Mo2SnTe8W (#156) / DFT-LDA / density of electronic states g(E) within roughly 0.4 eV on either side of the Fermi level 0.243 states/eV per atom
W2V2S5Te3 (Cm), +2.4% biaxial strain in the (100) plane / rev-vdW-DF2 / density of electronic states g(E) within roughly 0.4 eV on either side of the Fermi level 0.427 states/eV per atom
MoTe2 (#11), (001) in-plane biaxial strain of +1.5% / PBE+D3(BJ) / density of electronic states g(E) within roughly 0.4 eV on either side of the Fermi level 0.379 states/eV per atom / strain energy 5.173 meV per atom / mean biaxial stress (tension positive) 2.296 GPa
ScMn6Sn6 (P6/mmm), no spin / r2SCAN meta-GGA (remark: doubtful) / density of electronic states g(E) within roughly 0.4 eV on either side of the Fermi level 1.516 states/eV per atom
Co3Si8W (#65) / r2SCAN meta-GGA / density of electronic states g(E) within roughly 0.4 eV on either side of the Fermi level 0.434 states/eV per atom
LuFe4Al8 (I4/mmm), at 4 GPa / TPSS / density of electronic states g(E) within roughly 0.4 eV on either side of the Fermi level 0.511 states/eV per atom / spin polarisation near the Fermi level -24.61 % / largest atomic spin magnetic moment 1.355 μB [observed: LuFe4Al8 (I4/mmm) at ambient pressure: ordered moment = 1.3 μB (for Fe)]
Pt10Sn3Zn3 (#38), (100) in-plane biaxial strain of -1.2% / rev-vdW-DF2 (remark: doubtful: the average over energy may be far from the value at the Fermi level itself, and can even change the other way) / density of electronic states g(E) within roughly 0.4 eV on either side of the Fermi level 0.310 states/eV per atom
Al5Cu (#59), under 4.5 GPa / DFT-LDA / density of electronic states g(E) within roughly 0.4 eV on either side of the Fermi level 0.387 states/eV per atom
C8Si4Ta3W (#119) / GGA-PBE / density of electronic states g(E) within roughly 0.4 eV on either side of the Fermi level 0.535 states/eV per atom
V5B2Si (I4/mcm) / WC / density of electronic states g(E) within roughly 0.4 eV on either side of the Fermi level 0.487 states/eV per atom
Si7Ge3Sn4 (Imm2), +0.5% uniaxial strain along [010] / r2SCAN meta-GGA / density of electronic states g(E) within roughly 0.4 eV on either side of the Fermi level 0.062 states/eV per atom / strain energy 0.213 meV per atom / σ_uniaxial (tensile > 0) 0.608 GPa
AgHgS (#63) / AM05 (remark: doubtful) / density of electronic states g(E) within roughly 0.4 eV on either side of the Fermi level 0.172 states/eV per atom
HfN7Nb4Ta2 (#8), (001) in-plane biaxial strain of +0.5% / vdW-DF-C09 / density of electronic states g(E) within roughly 0.4 eV on either side of the Fermi level 0.367 states/eV per atom
In4SSb2Te8 (#12), with the lattice vectors of Bi4Sb2STe8 / r2SCAN meta-GGA (remark: doubtful) / density of electronic states g(E) within roughly 0.4 eV on either side of the Fermi level 0.105 states/eV per atom
CN5Ti6 (#10), -1.5% uniaxial deformation along [010] / GGA-PBEsol / density of electronic states g(E) within roughly 0.4 eV on either side of the Fermi level 0.374 states/eV per atom / strain energy 3.184 meV per atom / σ_uniaxial (tensile > 0) -7.113 GPa
Co5Fe7Ni2 (#10), +1% uniaxial deformation along [001] / GGA-PBEsol / density of electronic states g(E) within roughly 0.4 eV on either side of the Fermi level 0.889 states/eV per atom / spin polarisation near the Fermi level -63.66 % / largest atomic spin magnetic moment 2.684 μB / strain energy 0.245 meV per atom / σ_uniaxial (tensile > 0) 0.815 GPa
CoGeNi2Si2 (#25), under 4 GPa / GGA-PBEsol / density of electronic states g(E) within roughly 0.4 eV on either side of the Fermi level 0.341 states/eV per atom
Ta5V5N12 (P321) / WC / density of electronic states g(E) within roughly 0.4 eV on either side of the Fermi level 0.318 states/eV per atom / spin polarisation near the Fermi level 56.81 % / largest atomic spin magnetic moment 0.899 μB
HfTi3N4 (C2/m), -1.2% biaxial strain in the (100) plane / GGA-PBE / density of electronic states g(E) within roughly 0.4 eV on either side of the Fermi level 0.403 states/eV per atom / strain energy 4.911 meV per atom / mean biaxial stress (tension positive) -6.496 GPa
LiMg2Mn3O8 (#160) / PBE+U / density of electronic states g(E) within roughly 0.4 eV on either side of the Fermi level 0.187 states/eV per atom / spin polarisation near the Fermi level 100 % / largest atomic spin magnetic moment 3.377 μB
L11 PdPt / DFT-LDA (remark: doubtful) / density of electronic states g(E) within roughly 0.4 eV on either side of the Fermi level 1.531 states/eV per atom
C2NbTa (#12), ordered R-3m structure / GGA-PBE / density of electronic states g(E) within roughly 0.4 eV on either side of the Fermi level 0.335 states/eV per atom / energy relative to the Cm ordering 0.126 meV per atom
C3Ta2Zr (#11), +1% uniaxial deformation along [001] / GGA-PBEsol / density of electronic states g(E) within roughly 0.4 eV on either side of the Fermi level 0.288 states/eV per atom / strain energy 1.584 meV per atom / σ_uniaxial (tensile > 0) 4.438 GPa
Cr3Hf2N6Zr (#38), under 8 GPa / rSCAN / density of electronic states g(E) within roughly 0.4 eV on either side of the Fermi level 0.271 states/eV per atom / spin polarisation near the Fermi level 7.19 % / largest atomic spin magnetic moment 2.786 μB